Calculated properties

PBEsol gives chalcopyrite zinc tin arsenide (-1.5% biaxial strain parallel to (001)) a V/N of 24.6 Å3/atom. As measured, unstrained ZnSnAs2 (I-42d) has a volume of 25.04 Å³/atom (diffraction).
HSE06+D3 predicts that orthorhombic Sb2Se3 in Pnma (+1.5% shear strain between [001] and [010]) has a calculated band gap of 1.44 eV. Measurements on unstrained Sb2Se3 (orthorhombic, Pnma) find a band gap of 1.2 eV.
r²SCAN+rVV10 gives Ca1 Cl4 Sn1 in C2/m, monoclinic (+1.2% biaxial strain parallel to (100)) a lattice constant a of 13.33 Å, a lattice constant b of 4.180 Å, a cell length c of 7.351 Å, a mass per unit volume of 2.899 g/cm^3, a mean nearest-neighbor separation of 2.770 Å and a shortest Ca–neighbor distance in the first coordination shell of 2.745 Å.
r²SCAN+rVV10 gives NbWMoS6 in Cm a mean distance between the sulfur site and the 3 closest atoms of 2.425 Å.
DSH predicts that Fr1 Rb2 Te4 V1 in I-42m, tetragonal has a calculated lowest direct band-gap energy E_dir of 2.547 eV.
LDA predicts that ordered Nb0.8Ta0.2C in I4/m, tetragonal (remark: doubtful: it includes the strain energy of another functional's geometry) has a ΔH_f of -0.67 eV atom⁻¹.
PBEsol gives cubic lead zirconate a calculated band gap of 2.33 eV.
MACE-MPA-0 (machine-learned potential) gives Ti2ZrO6 in P-3m1 a ΔH_f of -3.09 eV atom⁻¹.
PBEsol+SOC predicts that Ba1 Cu1 O6 S1 in P312, trigonal has a net magnetization of 0.11 μB/atom.
rev-vdW-DF2 gives As2 S1 Se2 in C2/m, monoclinic an electron effective mass m* of 0.13 mₑ.
MGGAC gives Cu1 F6 Rb1 in R-3m, rhombohedral (lattice parameters set to RbAgF6 values) a calculated lowest direct band-gap energy E_dir of 1.182 eV.
PET-OMat-S (machine-learned potential) gives NaBaAgTiS4 in I-4 an elastic stiffness c11 of 52.91 GPa, an elastic stiffness c12 of 48.04 GPa, an elastic stiffness c13 of 27.81 GPa, an elastic stiffness c33 of 49.87 GPa and an elastic stiffness c44 of 10.86 GPa.
HSEsol gives Ge2 Hf1 Pd4 Si2 Zr2 in Immm, orthorhombic a V/N of 16.0 Å3/atom.
PET-OMat-S (machine-learned potential) predicts that AlSb (aluminum antimonide) has an empirically predicted hardness H_V of 4.286 GPa, a polycrystalline longitudinal elastic wave velocity v_l of 4.618 km/s, a shear sound speed (polycrystalline) of 2.636 km/s and a Θ_D (elastic) of 280.0 K. Experiment gives AlSb (F-43m) a Knoop hardness of 4 GPa, a longitudinal speed of sound of 4.85 km/s (298 K), a transverse speed of sound of 2.84 km/s and a Debye temperature of 292 K (referred to 0 K).
BEEF-vdW gives Cd1 Ni2 in Pnma, orthorhombic a density of electronic states g(E) within roughly 0.4 eV on either side of the Fermi level of 1.405 states/eV per atom, a DOS spin polarization near E_F of -16.50 % and a maximum site-projected spin moment of 0.135 μB.
r²SCAN gives F6 Na1 Rb1 Rh1 in P312, trigonal a V/N of 18.2 Å3/atom.
r²SCAN gives Mn1 Pd3 in P6_3/mmc, hexagonal a V/N of 14.9 Å3/atom. In the lab, Mn1 Pd3 (I4/mmm) shows a volume of 14.83 Å³/atom (diffraction).
MS-PBEl gives Cr3 Ni1 in Pm-3n, cubic a R(589 nm) of 70.71 %, a real part of the complex refractive index at 589 nm of 3.533, an extinction coefficient k at 589 nm of 5.263, a real part of the complex refractive index at 193 nm of 0.828 and an extinction coefficient k at 193 nm of 2.428.
r²SCAN predicts that Cu1 Ga4 Ru3 in R-3m, rhombohedral (12 GPa) has a density of electronic states g(E) within roughly 0.2 eV on either side of the Fermi level of 0.231 states/eV per atom.
PBEsol gives Pt4Au2Ag3 in C2/m (remark: doubtful) a density of electronic states g(E) within roughly 0.2 eV on either side of the Fermi level of 0.563 states/eV per atom.
HSE06 predicts that Sr2Au2Bi in Immm has a ΔH_f of -0.76 eV atom⁻¹.
r²SCAN gives Mg2 S4 Ti1 in P-3m1, trigonal a Θ_D (elastic) of 356.5 K.
rSCAN gives Ba2TiOS3 in Immm (remark: doubtful: it includes the strain energy of another functional's geometry) a ΔH_f of -2.36 eV atom⁻¹.
PBEsol gives monoclinic ScOF in P21/c (+2% biaxial strain in the (001) plane) a strain energy of 7.505 meV per atom and an avg. in-plane stress (+ = tension) of 5.147 GPa.